Compound; Symmetry; Case; Theory; Remark; Result; observed
rutile-type RuO₂; -; bands: r2scan, kelvin: 600; r²SCAN+DMFT on the frontier bands at 600 K, paramagnetic; -; Eg from paramagnetic frontier-band DMFT 0.0 eV; RuO2 (P42/mnm): band gap 0 eV (a metal, no gap)
TlCl; #63; -; HSE06+D3; -; heat of formation -1.09 eV atom⁻¹; TlCl (Pm-3m): formation enthalpy -1.05 eV/atom (298 K)
SrU₂O₆; #71; -; r2SCAN meta-GGA; -; volume 13.4 Å³/atom; -
HgMnF₆; #148; -; r²SCAN+rVV10; -; "ρ 6.03 g/cm³; energy above the lowest-energy combination of other phases -74 meV/atom; E_coh 3.51 eV atom⁻¹"; -
SrBi₃; #221; -; r²SCAN+rVV10; -; "ρ 9.39 g/cm³; energy above the lowest-energy combination of other phases 35 meV/atom; E_coh 2.91 eV atom⁻¹; DOS at the Fermi level 0.42 per eV per atom"; -
La₄Ni₃O₁₂; #148; nonmagnetic calculation; r²SCAN+U; -; ρ 7.12 g/cm³; -
CuMn₂F₆; #2; -; r²SCAN+U; -; "ρ 4.23 g/cm³; energy above the lowest-energy combination of other phases 0 meV/atom"; -
TaPb₇S₂; #164; -; r²SCAN+rVV10; -; volume 26.7 Å³/atom; -
WSb₂O₆; #42; gap: HSE06, wavelength: 589, thickness: 500; r²SCAN+D4 with independent particles and HSE06's gap, where absorption reaches 1 per μm; by direct transitions alone, 0.95 eV above the indirect gap; photon energy at which the absorption coefficient reaches 1 μm⁻¹ 4.16 eV; -
K₃PtO₂; #12; -; r2SCAN meta-GGA; -; volume 21.6 Å³/atom; -
K₃Ag₃BiSb; #160; -; r2SCAN meta-GGA; -; heat of formation -0.38 eV atom⁻¹; -
CaCoGe; P4/nmm; -; r2SCAN meta-GGA; -; "ρ 4.98 g/cm³; energy above the lowest-energy combination of other phases 73 meV/atom; E_coh 3.99 eV atom⁻¹; DOS at the Fermi level 0.49 per eV per atom"; -
Chevrel-phase LaMo₆Se₈; -; -; r2SCAN meta-GGA; the magnetic order is undecided; "maximum local magnetic moment 0.06 μ_B; volume magnetization μ0M 0.03 T; magnitude of the spin polarisation of the Fermi-level density of states 14 %; energy of the lowest non-ferromagnetic order relative to the ferromagnetic state 1 meV per magnetic atom"; -
Co₂ZrGe; #194; -; r2SCAN meta-GGA; -; heat of formation -0.38 eV atom⁻¹; -
CsAgSiAs₂; #66; -; r2SCAN meta-GGA; -; incompressibility 23 GPa; -
LaTh₂PS₄; #33; -; r²SCAN+rVV10; -; volume 23.6 Å³/atom; -
W2BeB2; P4/mbm; -; r2SCAN meta-GGA; -; heat of formation -0.26 eV atom⁻¹; -
CoSnAs₂O₆; #122; -; r²SCAN+U; -; "maximum local magnetic moment 2.55 μ_B; volume magnetization μ0M 0.00 T; energy of the lowest non-ferromagnetic order relative to the ferromagnetic state -5 meV per magnetic atom"; -
Fe₂PtGa; #123; double counting: fixed, kelvin: 600; PBEsol+DMFT at 600 K with a fixed double counting, paramagnetic; -; "paramagnetic DMFT band gap 0.0 eV; maximum persistent local moment μ_loc (one Cartesian component, paramagnetic DMFT) 2.3 μ_B; maximum root-mean-square z component of the instantaneous local moment in DMFT 2.59 μ_B"; -
BaCa₂Lu₂O₆; #63; temperature: 2400; PET-MAD, by classical dynamics at 300 K; -; linear thermal expansion coefficient at 300 K from molecular dynamics with a universal interatomic potential 13.3 ppm/°C; -
Lu₄O₅S; #10; -; GGA-PBE; -; volume 15.1 Å³/atom; -
ScNiSi3; Cmmm; -; GGA-PBE; -; "ρ 4.08 g/cm³; energy above the lowest-energy combination of other phases -30 meV/atom; E_coh 5.14 eV atom⁻¹; DOS at the Fermi level 0.26 per eV per atom"; ScNiSi3 (Amm2): density 4.09 g/cm³ (measured density)
BeC₃N₂; #4; -; r2SCAN meta-GGA; -; heat of formation -0.34 eV atom⁻¹; -
PbTiO3; P4122; -; GGA-PBE; -; magnetic moment per atom 0.00 Bohr magnetons per atom; -
Fe₃Sb₂S₄; #14; -; GGA-PBE; -; volume 16.1 Å³/atom; -
Ac2CuO4; I4/mmm; double counting: following, kelvin: 600; PBEsol+DMFT at 600 K, paramagnetic; -; "paramagnetic DMFT band gap 0.0 eV; m*/m_DFT from DMFT 1.0; Sommerfeld coefficient γ per formula unit from DMFT 11.1 mJ/(mol K²); maximum persistent local moment μ_loc (one Cartesian component, paramagnetic DMFT) 0.0 μ_B; maximum root-mean-square z component of the instantaneous local moment in DMFT 0.46 μ_B"; -
CsCuMoSe₄; #82; -; r2SCAN meta-GGA; -; calculated Eg^dir 1.49 eV; -
ZnBe₂N₂; #164; -; HSE06 hybrid DFT; -; "calculated Eg^dir 1.94 eV; ρ 4.46 g/cm³"; -
BaIn2Se4; Cccm; -; r2SCAN meta-GGA; -; magnetic moment per atom 0.00 Bohr magnetons per atom; -
IrTeI; P3m1; -; evGW0; -; calculated band gap Eg 1.42 eV; -
Li₃Ac₃P₄; #166; -; r²SCAN+rVV10; -; magnetic moment per atom 0.00 Bohr magnetons per atom; -
Ta₃V₂Si₃; #193; -; GGA-PBE; -; magnetic moment per atom 0.00 Bohr magnetons per atom; -